Computed values

## monoclinic Cu₂GeSe₃ [Cc, No. 9]
HSE12s results
calculated band gap: 0.6 eV
expt.: band gap = 0.81 eV (300 K, optical absorption edge)

## rhombohedral intermetallic NbIn [R-3m, No. 166]
DFT-HSE06 results
calculated band gap: 0.0 eV

## isoferroplatinum (FePt₃)
rVV10 results
remark: not the ground state
net magnetic moment: 1.1 μB per atom
expt.: FePt3 (disordered, Fm-3m): saturation moment per atom = 1 μB (disordered by plastic deformation, 24.9 at.% Fe)

## tetragonal intermetallic MnFeAl₄ [P4/mmm, No. 123]
DFT-PBEsol results
lattice constant a: 2.991 Å
lattice constant c: 8.539 Å
density: 4.755 g/cm³
mean distance to the nearest neighbour: 2.486 Å
mean distance from Mn to its 8 nearest neighbours: 2.495 Å

## monoclinic intermetallic Hf₂CuPd [P2₁/m, No. 11], SL with (m, n) = (4, 4)
PET-OMAD-S (machine-learned potential) results
volume: 17 Å³ per atom

## hexagonal intermetallic CaAg₂ [P6/mmm, No. 191]
AM05 results
density of states within about 0.4 eV of the Fermi level: 0.401 states/eV per atom

## trigonal manganese cadmium selenide MnCdSe₂ [P-3m1, No. 164], SL with (m, n) = (1, 1)
DFT (LDA) results
net magnetic moment: 1.2 μB per atom

## tetragonal intermetallic Ti₄CrWAl₄ [P4/m, No. 83]
DFT-r2SCAN results
net magnetic moment: 0.3 μB per atom

## trigonal Lu₂H₂ClI₃ [P3m1, No. 156]
MACE-MPA-0+D3(BJ) (machine-learned potential) results
volume: 23 Å³ per atom

## Ta2CoAgCu4 [Pmm2], 1 + 1 superlattice
DFT-PBEsol results
density of states within about 0.4 eV of the Fermi level: 0.576 states/eV per atom

## ZrScAl [P3m1], 2 + 2 superlattice
DFT-PBEsol results
formation energy: -0.3 eV per atom

## rhombohedral tantalum sulfide TaS₂ [R-3m, No. 166]
rev-vdW-DF2 results
density of states within about 0.4 eV of the Fermi level: 0.461 states/eV per atom

## tetragonal Nb₆GeSb [P-4m2, No. 115], SL with (m, n) = (2, 2)
PET-OMat-S (machine-learned potential) results
formation energy: -0.3 eV per atom

## tetragonal intermetallic Ta₂Rh₂CuAu [P4mm, No. 99], SL with (m, n) = (2, 2)
DFT-PBEsol results
calculated band gap: 0.0 eV

## trigonal silver gold aluminum sulfide AgAuAl₂S₄ [P3m1, No. 156], SL with (m, n) = (3, 3)
DSH results
calculated band gap: 2.4 eV

## cubic intermetallic Mn₂CoAl [F-43m, No. 216]
DFT-r2SCAN results
net magnetic moment: 2.0 μB per atom
expt.: saturation moment per atom = 0.5 μB (inverse Heusler)

## hexagonal HfNbCS [P-6m2, No. 187]
mBEEF results
volume: 14 Å³ per atom

## monoclinic Sc₄Mn₄Si₃Ge [Pm, No. 6]
r2SCAN+rVV10 results
remark: doubtful: it includes the strain energy of another functional's geometry
formation energy: -0.7 eV per atom

## orthorhombic ZrVCN [Pmma, No. 51]
DFT-PBEsol results
formation energy: -1.0 eV per atom

## tetragonal silver scandium sulfide AgScS₂ [I-42d, No. 122]
DFT-PBEsol results
hole mass (harmonic mean over directions): 1.111 m_e
median energy of the optical transitions: 4.288 eV

## rhombohedral ZnAsP [R3m, No. 160]
MACE-MPA-0 (machine-learned potential) results
formation energy: 0.2 eV per atom

## tetragonal yttrium tantalum niobium oxide Y₂TaNbO₈ [I-4, No. 82], SL with (m, n) = (1, 1)
mBJ results
onset of strong absorption (10 per μm): 5.042 eV
reflectance at 589 nm: 12.10 %
refractive index at 589 nm: 2.067
extinction coefficient at 589 nm: 0.000
refractive index at 193 nm: 2.586
extinction coefficient at 193 nm: 0.683

## tetragonal intermetallic TaRu [P4/nmm, No. 129]
PBEsol+DMFT results
largest lasting moment of a d shell in the paramagnet: 0.148 μB
largest instantaneous moment of a d shell: 1.530 μB
mass enhancement of the quasiparticles: 1.160

## orthorhombic intermetallic Pd₅Pt₅Ru₂ [Pmmm, No. 47], SL with (m, n) = (1, 1)
revTPSS results
remark: doubtful: it includes the strain energy of another functional's geometry
formation energy: 0.1 eV per atom

## orthorhombic intermetallic V₂RuPt [Pmmm, No. 47], SL with (m, n) = (1, 1)
SCAN+rVV10 results
calculated band gap: 0.0 eV

## monoclinic copper silver indium telluride CuAgIn₂Te₄ [Pm, No. 6], SL with (m, n) = (2, 2)
PET-OMat-S (machine-learned potential) results
volume: 33 Å³ per atom

## NbVCr4 [F-43m], 1 + 1 superlattice
DFT-r2SCAN results
formation energy: 0.2 eV per atom

## Co2CuPtNi2Si6 [Pc], 2 + 2 superlattice
DFT-r2SCAN results
formation energy: -0.3 eV per atom

## monoclinic thorium tin sulfide ThSnS₃ [P2₁/m, No. 11]
DFT-PBEsol results
formation energy: -1.4 eV per atom

## tetragonal LiHg₂InSe₂S₂ [P-4, No. 81], SL with (m, n) = (2, 2)
TASK results
mean electron effective mass: 0.21 electron masses

## Pt6AlGa [R-3m], 2 + 2 superlattice
optPBE-vdW results
calculated band gap: 0.0 eV

## monoclinic palladium copper selenide PdCuSe₄ [P2/m, No. 10]
DFT-PBEsol results
transverse speed of sound in a polycrystal: 2.020 km/s
elastic Debye temperature: 250.0 K